[PBE+D3(BJ)] Hf4SSe7 (#8), biaxially strained by -1.2% in the (100) plane: longest Se–neighbour distance in the first coordination sphere = 2.673 Å, relative change in the (100) interplanar spacing = 0.456 %
[PET-MAD-S 1.6 (machine-learned potential)] VGaC2 (#156), biaxially strained by +1.2% in the (0001) plane: strain energy per atom = 4.050 meV atom⁻¹, mean in-plane stress (negative in compression) = 4.427 GPa
[r2SCAN] Co3Mn4LiO12 (#204): magnetization M = 1.0 Bohr magnetons per atom
[TPSS] Pb2Si3C3Sn2 (#160): density of electronic states g(E) within roughly 0.2 eV on either side of the Fermi level = 0.309 states/eV per atom
[PBE+U] CrAgMgF6 (#150): largest atomic spin magnetic moment = 2.910 μ_B
[PBE] GeSi2O6 (#21), under biaxial strain of +3% in the (010) plane, other dimensions fixed: strain energy per atom = 21.46 meV atom⁻¹, mean in-plane stress (negative in compression) = 7.301 GPa
[r2SCAN+D3(BJ)] Hf3SSe5 (R3), +0.5% biaxial strain in the (0001) plane: V/N = 25 Å³ per atom
[r2SCAN] Mo3WS3Se5 (#156): calculated energy band gap = 0.3 eV
[PBE] NbHf3O8 (#25), -2.25% uniaxial deformation along [001]: longest Nb–neighbour distance in the first coordination sphere = 2.051 Å, mean ε_trans = 0.235 %
[PBEsol] GaRuLa2O6 (#87): V/N = 12 Å³ per atom
[PBEsol] LaAgCs2Cl6 (#225), keeping the Cs2AgAuCl6 lattice: avg. NN distance rNN = 2.707 Å, mean La-site bond distance (CN = 6) = 2.610 Å
[PBEsol] Ta2HfV2C5 (#71) (remark: doubtful: the k-mesh, or the interpolation on it, may be too coarse): density of electronic states g(E) within roughly 0.2 eV on either side of the Fermi level = 0.370 states/eV per atom
[PBEsol] ZnCdSe2 (#156): heat of formation = -0.6 eV/atom
[LDA] fcc Sn: V/N = 26 Å³ per atom; vs lab value: Sn (I41/amd): volume 27.05 Å³/atom (diffraction)
[SevenNet-l3i5 (machine-learned potential)] NiCoSrBaO5 (#47), biaxially strained by -1.5% in the (100) plane: V/N = 13 Å³ per atom
[PBE+D3(BJ)] AlB5P6 (#38): heat of formation = 0.2 eV/atom
[PBEsol] GeSi5N8 (#6), sheared by +3.38% between the [001] and [010] axes: electron band mass = 0.50 mₑ
[PBEsol] GaInSc2S6 (#146): V/N = 20 Å³ per atom
[PBE] Ga9Mn3Nd2 (#63) (remark: 4f levels left out): calculated E_CBM − E_VBM over the mesh k-points only (may exceed the true Eg, taken as 0 if below 0.1 eV) = 0.00 eV
[PBEsol] zinc-blende HgSe (#216), biaxially strained by +4.5% in the (001) plane: V/N = 29 Å³ per atom; vs lab value: unstrained HgSe (F-43m): volume 27.98 Å³/atom (diffraction)
[PBEsol] GeBi2Te4, free-standing 2D crystal, isotropic in-plane strain of +1%: lowest q = 0 optical phonon frequency ν_opt (minus sign if imaginary) = 28.62 1/cm
[r2SCAN] NiTa2Se5, free-standing 2D crystal, keeping the Ta2NiS5 lattice (remark: doubtful): WF = 4.9 eV
[WC] Cu3PTe4 (#121), biaxially strained by -1% in the (100) plane: density of electronic states g(E) within roughly 0.2 eV on either side of the Fermi level = 0.242 states/eV per atom
[PBEsol] SiC (P-3m1): density of electronic states g(E) within roughly 0.4 eV on either side of the Fermi level = 0.219 states/eV per atom